{"compound": "WMoS3Se", "system": "sheet, +2% uniaxial strain in its plane, at right angles to a shortest lattice vector", "method": "optB86b-vdW", "remark": "doubtful", "electron affinity [eV]": 4.47}
{"compound": "C6H11AuCl2S3", "space_group": "#19", "system": "-1% strain applied along the [001] axis", "observed": "unstrained C6H11AuCl2S3 (P212121): volume = 12.47 Å³/atom (173 K, diffraction)", "method": "PET-OMat-S+D3(BJ) (machine-learned potential)", "volume [Å³ per atom]": 12.0}
{"compound": "barium strontium thallium oxide BaSrTl4O4", "space_group": "#10", "method": "HSE06", "computed band gap [eV]": 2.02}
{"compound": "SnCN2", "space_group": "#166", "system": "lattice fixed to that of ZnCN2", "method": "WC", "density of states within about 0.2 eV of the Fermi level [states/eV per atom]": 0.158, "mean Fermi velocity [10⁵ m/s]": 7.145}
{"compound": "Sn2Cd2S3Se", "space_group": "P4/mmm", "method": "MACE-MPA-0 (machine-learned potential)", "bulk modulus [GPa]": 53}
{"compound": "intermetallic NaNi2In2", "space_group": "#12", "method": "r2SCAN", "volume [Å³ per atom]": 19.8}
{"compound": "intermetallic Ru2AgCu3", "space_group": "#38", "system": "+1.5% strain applied along the [001] axis", "method": "HSE06", "density of states within about 0.2 eV of the Fermi level [states/eV per atom]": 0.606, "energy relative to the unstrained cell [meV/atom]": 1.287, "uniaxial stress, positive in tension [GPa]": 2.028}
{"compound": "Mg2GeSn3O6", "space_group": "Cm", "method": "HSE06", "mean distance from the Ge site to its 4 nearest neighbours [Å]": 2.065}